{"formula": "TiTe2Se", "sg": "P2_1/m, No. 11", "xc": "r2SCAN+D3(BJ)", "volume [Å3/atom]": 24.6}
{"formula": "Al3CuRh2", "sg": "P4/mmm, No. 123", "xc": "r2SCAN meta-GGA", "a [Å]": 2.959, "c lattice constant [Å]": 8.993, "crystallographic density Dx [g/cc]": 7.386, "mean nearest-neighbour (NN) spacing [Å]": 2.571}
{"formula": "NbTi3Hf2N6", "sg": "P-3m1, No. 164", "xc": "DFT (PBEsol)", "remark": "without LO-TO splitting", "highest-frequency Γ mode without LO–TO splitting [cm^-1]": 570}
{"formula": "Sn3Se4Te2", "sg": "P-3m1, No. 164", "case": "-1.6% uniaxial strain along [11-20]", "xc": "rVV10", "density of states within about 0.2 eV of the Fermi energy [states/eV per atom]": 0.387, "energy difference ΔE with respect to the unstrained lattice [meV atom⁻¹]": 1.068, "uniaxial stress σ (positive in tension) [GPa]": -0.675}
{"formula": "CaPdGa2Ge", "sg": "I4mm", "xc": "DFT (PBEsol)", "bulk modulus B [GPa]": 79}
{"formula": "TaRhAu2", "sg": "P4/mmm", "xc": "HSE06 hybrid DFT", "remark": "doubtful: it includes the strain energy of another functional's geometry", "formation energy per atom [eV atom⁻¹]": 0.02}
{"formula": "AgHS", "sg": "Aem2, No. 39", "xc": "HISS", "computed Eg [eV]": 3.34}
{"formula": "CdAuCsSe2", "sg": "Cmme, No. 67", "xc": "WC", "computed lowest direct band-gap energy E_dir [eV]": 1.916}
{"formula": "Heusler AlNi2Ta", "case": "+1% biaxial strain in the (001) plane", "xc": "DFT (PBEsol)", "lowest Γ-point phonon frequency excluding acoustic modes (imaginary reported as negative) [cm^-1]": 123.3}
{"formula": "AlN (aluminium nitride)", "case": "+1.5% shear strain between [0001] and [1-100]", "xc": "MS1", "computed lowest direct band-gap energy E_dir [eV]": 4.802, "measured": "unstrained AlN (P63mc): band gap = 6.3 eV (direct)"}
{"formula": "Y2EuO4I", "sg": "P4/mmm, No. 123", "xc": "r2SCAN meta-GGA", "remark": "doubtful", "hole effective mass (harmonic mean over directions) [mₑ]": 1.940}
{"formula": "K2MgCaI6", "sg": "Pm, No. 6", "xc": "r2SCAN+rVV10", "lowest Γ-point phonon frequency excluding acoustic modes (imaginary reported as negative) [cm^-1]": 27.00}
{"formula": "TlLi3", "sg": "Fm-3m, No. 225", "xc": "r2SCAN meta-GGA", "a [Å]": 6.641, "crystallographic density Dx [g/cc]": 5.107, "mean nearest-neighbour (NN) spacing [Å]": 2.876, "shortest Tl–neighbor distance in the first coordination shell [Å]": 2.876, "first-shell Tl bond distance (max.) [Å]": 2.876, "measured": "a = 6.671 Å (Fe3Al type (D0_3))"}
{"formula": "MnNiCaGe2", "sg": "I-4m2, No. 119", "xc": "LAK", "remark": "doubtful: it includes the strain energy of another functional's geometry", "formation energy per atom [eV atom⁻¹]": -0.38}
{"formula": "BaTi2N3", "sg": "Immm", "case": "on the lattice of CaTi2N3", "xc": "HSE03", "computed Eg [eV]": 0.00}
{"formula": "BeS (beryllium monosulfide)", "sg": "P-3m1, No. 164", "xc": "HSE06+D3", "computed Eg [eV]": 4.65, "measured": "BeS (F-43m): band gap = 5.5 eV"}
{"formula": "PbZnF6", "sg": "R-3, No. 148", "case": "+1% uniaxial strain along [1-100]", "xc": "GW (G₀W₀@r2SCAN)", "computed Eg [eV]": 5.13}
{"formula": "SrSiN2", "sg": "I-42d, No. 122", "xc": "DD-PBE0", "computed lowest direct band-gap energy E_dir [eV]": 5.254, "measured": "SrSiN2 (P21/c): band gap = 4.2 eV (powder, diffuse reflectance)"}
{"formula": "PtBa4P", "sg": "P2/m, No. 10", "case": "-0.5% biaxial strain in the (010) plane", "xc": "MACE-MPA-0 (machine-learned potential)", "lowest Γ-point phonon frequency excluding acoustic modes (imaginary reported as negative) [cm^-1]": 44.41}
{"formula": "AlIn4PAs4", "sg": "R3m, No. 160", "case": "-3% uniaxial strain along [11-20], other dimensions held", "xc": "DFT (PBEsol)", "energy difference ΔE with respect to the unstrained lattice [meV atom⁻¹]": 8.256, "uniaxial stress σ (positive in tension) [GPa]": -3.402}
{"formula": "Sc3Gd3TeO12", "sg": "R3, No. 146", "xc": "HISS", "hole effective mass (harmonic mean over directions) [mₑ]": 1.934, "highest spin moment of any atom [μ_B]": 6.908, "formation energy referenced to the R-3 phases of Gd6TeO12 and Sc6TeO12 [meV atom⁻¹]": 27.76}
{"formula": "LuNaO2", "sg": "P6_3/mmc, No. 194", "xc": "HSE06+BSE", "refractive index n at 589 nm with electron-hole interaction": 1.946}
{"formula": "CdSnPb2Se4", "sg": "Pm, No. 6", "xc": "MACE-MPA-0 (machine-learned potential)", "volume [Å3/atom]": 33.2}
{"formula": "Ni2TiZrGe4", "sg": "P4mm, No. 99", "xc": "MACE-MPA-0 (machine-learned potential)", "remark": "without LO-TO splitting", "highest-frequency Γ mode without LO–TO splitting [cm^-1]": 260}